When SrGe4 (space group I4/mmm) is calculated with MACE-MPA-0 (machine-learned potential), the arithmetic mean of the Voigt and Reuss shear moduli is 9.04 GPa, the Hill Young's modulus EH is 25.57 GPa, the elastic tensor component C11 is 81.35 GPa, the elastic tensor component C12 is 50.63 GPa, the elastic tensor component C13 is 30.50 GPa and the elastic tensor component C33 is 69.33 GPa.
When zinc-blende BP (space group F-43m) is calculated with GFN1-xTB (tight binding), the cell volume per atom is 12.0 A^3/atom. Experimentally, it has a volume of 11.68 Å³/atom (diffraction).
We ran PBEsol on hcp Y (space group P63/mmc) and found that its c-axis resistivity scaling figure of merit (ρ0λ) is 6.139 10⁻¹⁶ Ω m².
We ran r2SCAN on CsCl-type BePd and found that its cell volume per atom is 11.1 A^3/atom. In the lab, it shows a volume of 11.13 Å³/atom (diffraction).
When trigonal SiSe2 (space group No. 154) is calculated with PBEsol (remark: without LO-TO splitting), the highest-frequency Γ mode without LO–TO splitting is 429 cm-1. Experimentally, SiSe2 (bulk chain structure of edge-sharing tetrahedra, Ibam) has a highest zone-centre phonon of 515 cm⁻¹ (Raman).
We ran revPBE on tetragonal TiSiC2 (space group No. 115) and found that its electron effective mass is 0.45 mₑ.
When AlBNP (space group P3m1) (+0.8% biaxial strain in the (0001) plane) is calculated with PET-MAD-S 1.6 (machine-learned potential), the average lattice thermal conductivity at 300 K is 176.3 W/(m K), the phonon thermal conductivity κph in the plane normal to c at 300 K is 202.9 W/(m K), the κph ∥ c at 300 K is 123.1 W/(m K) and the directionally averaged lattice thermal conductivity at 300 K without isotope scattering is 180.6 W/(m K).
When sphalerite-type CdTe (-2% uniaxial deformation along [111]) is calculated with PBEsol, the cell volume per atom is 33.9 A^3/atom. Experiment gives unstrained CdTe (F-43m) a volume of 34.01 Å³/atom (diffraction).